First-principles data

Task: estimate the HSE result for CrNb$_4$ in C2/m.
Answer: theoretical VBM–CBM gap 0.00 eV

Q: What does HSE give for Hf2Ni2AlAs in I-42d (+2% uniaxial strain along [001])?
A: The a-axis length is 5.808 Å, the c-axis length is 11.98 Å, the density is 9.473 g/cm^3, the ⟨d$_{NN}$⟩ is 2.531 Å, the minimum first-shell distance around As is 2.523 Å and the d$_{max}$ from As to its first coordination shell is 2.523 Å.

Experimentally, As2Se3 (P21/c) has a band gap of 1.99 eV (an indirect gap, at 10 K, by electroabsorption, on a single crystal).
Q: What does HSE06+D3(BJ) give for As$_2$Se$_3$ in P-3m1?
A: The theoretical VBM–CBM gap is 0.80 eV.

Q: What does MACE-MPA-0 (machine-learned potential) give for MgIn2SiO6 in R-3?
A: The c$_{44}$ is 74.60 GPa, the ν$_H$ is 0.257, the longitudinal sound speed in the polycrystalline material is 6.708 km s⁻¹, the speed of sound (shear waves, polycrystal) is 3.837 km s⁻¹ and the elastic Debye temperature θ$_D$ is 577.8 K.

Q: What does DFT-LDA give for ZrMnPd$_6$ in P4/mmm (remark: without LO-TO splitting)?
A: The top zone-centre optical mode is 222 cm⁻¹.

Q: What does GGA-PBEsol give for AgNi$_8$In$_3$ in R3m (+1.5% biaxial strain in the (10-10) plane, other dimensions held)?
A: The electronic DOS in a window of about ±0.4 eV centered on the Fermi energy is 1.140 states/eV per atom, the strain energy is 6.025 meV atom⁻¹ and the mean in-plane stress σ$_∥$ (positive = tensile) is 4.824 GPa.

Q: What does r2SCAN50 give for MoAsF$_6$ in R-3?
A: The net magnetic moment μ is 0.38 μB/atom.

Task: estimate the PET-OMat-S (machine-learned potential) result for HfNbV$_2$N$_4$ in P4/mmm (remark: without LO-TO splitting).
Answer: top zone-centre optical mode 620 cm⁻¹

Q: What does mBJ give for M'-LuTaO4 in P2/c (-2% biaxial strain in the (100) plane)?
A: The electron band mass is 2.55 m₀.

Task: estimate the r²SCAN result for MgBeSnPbAs$_4$ in P1 (remark: doubtful: it includes the strain energy of another functional's geometry).
Answer: energy difference ΔE with respect to the I-4 ordered configuration -6.133 meV atom⁻¹

Task: estimate the GGA-PBEsol result for PdIn$_2$ in I4/mcm.
Answer: wavenumber of the lowest-lying optical phonon at the Brillouin zone centre (negative if imaginary) 78.32 cm⁻¹

Task: estimate the SevenNet-0 (machine-learned potential) result for Sr$_2$NiF$_6$ in Cmce.
Answer: V/N 15.6 Å3/atom

Q: What does PBEsol+D3(BJ) give for Cs4RbKSb2 in P-6m2, #187?
A: The theoretical VBM–CBM gap is 0.15 eV.

Q: What does MS0 give for LaRuPb in P4/nmm?
A: The electronic DOS in a window of about ±0.2 eV centered on the Fermi energy is 0.899 states/eV per atom.

Q: What does r²SCAN give for Li$_2$AgF$_3$ in P-3m1 (at 3 GPa)?
A: The optical transition energy (median) is 9.981 eV.

Q: What does WC give for Ni2CuSn in P4/mmm?
A: The theoretical VBM–CBM gap is 0.00 eV.

Task: estimate the DFT-LDA result for MoReTe4 in P-6m2 (remark: doubtful: the average over energy may be far from the value at the Fermi level itself, and can even change the other way).
Answer: electronic DOS in a window of about ±0.2 eV centered on the Fermi energy 0.684 states/eV per atom

Q: What does RPA@PBEsol give for CrPd$_2$Rh in P4/mmm (remark: doubtful: it includes the strain energy of another functional's geometry)?
A: The formation enthalpy is -0.06 eV per atom.

Q: What does PET-OMat-S (machine-learned potential) give for BaLa$_2$Se$_3$ in P-3m1?
A: The formation enthalpy is -1.99 eV per atom.

Task: estimate the rVV10 result for gray As (+2% uniaxial strain along [1-100]).
Answer: strain energy 2.433 meV atom⁻¹ and tension-positive uniaxial stress 1.665 GPa

Task: estimate the MS-B86bl result for VFe$_3$ in Pm-3m (remark: doubtful).
Answer: electronic DOS in a window of about ±0.2 eV centered on the Fermi energy 0.739 states/eV per atom, mean Fermi speed 3.673 10⁵ m/s, spin polarisation of the electronic states near the Fermi level -42.64 % and largest on-site spin moment 1.295 Bohr magnetons

Task: estimate the r²SCAN result for TaCu in P4/mmm.
Answer: V/N 14.8 Å3/atom

Task: estimate the GGA-PBEsol result for AuTaBr$_6$ in R-3.
Answer: formation enthalpy -0.77 eV per atom

As measured, unstrained C4H10N2O4 (P212121) has an optical gap of 5.1 eV (single crystal, UV-vis absorbance and diffuse reflectance edge).
Q: What does HSE06+D3 give for C$_4$H$_{10}$N$_2$O$_4$ in P2$_1$2$_1$2$_1$ (-1% biaxial strain in the (001) plane)?
A: The theoretical minimum direct energy gap is 6.723 eV and the harmonic mean of the directional hole effective masses is 4.734 m₀.

Q: What does HSE give for Zr$_3$Pt in Cmcm?
A: The electronic DOS in a window of about ±0.2 eV centered on the Fermi energy is 0.797 states/eV per atom, the VRH shear modulus G is 36.15 GPa, the E$_{Hill}$ is 98.11 GPa, the ν$_H$ is 0.357, the longitudinal sound speed in the polycrystalline material is 4.220 km s⁻¹ and the speed of sound (shear waves, polycrystal) is 1.989 km s⁻¹.

Q: What does GW (G0W0@r2SCAN) give for Nb$_2$MoO$_8$ in Cmm2 (at 5 GPa)?
A: The theoretical minimum direct energy gap is 2.909 eV.

Task: estimate the HSE06+D3 result for CHN5O3 in Cc (-0.8% uniaxial strain along [001]).
Answer: theoretical minimum direct energy gap 4.878 eV

Q: What does vdW-DF2 give for TaSiC$_2$ in P-4m2?
A: The electronic DOS in a window of about ±0.2 eV centered on the Fermi energy is 0.619 states/eV per atom and the mean Fermi speed is 3.563 10⁵ m/s.

Task: estimate the r2SCAN+rVV10 result for Fe$_6$IrAl in R-3m.
Answer: electronic DOS in a window of about ±0.2 eV centered on the Fermi energy 0.536 states/eV per atom, spin polarisation of the electronic states near the Fermi level -33.29 % and largest on-site spin moment 2.958 Bohr magnetons

Task: estimate the HSE result for Sr$_2$PdCd in P4/mmm (remark: doubtful).
Answer: mean Fermi speed 7.757 10⁵ m/s

Task: estimate the DD-r2SCANH result for Sr$_2$LaTaO$_6$ in C2/m (-3% biaxial strain in the (001) plane).
Answer: theoretical VBM–CBM gap 5.82 eV

Q: What does r2SCAN-L give for MoRuCo in P63/mmc (on the lattice of TaRuCo)?
A: The largest on-site spin moment is 0.005 Bohr magnetons.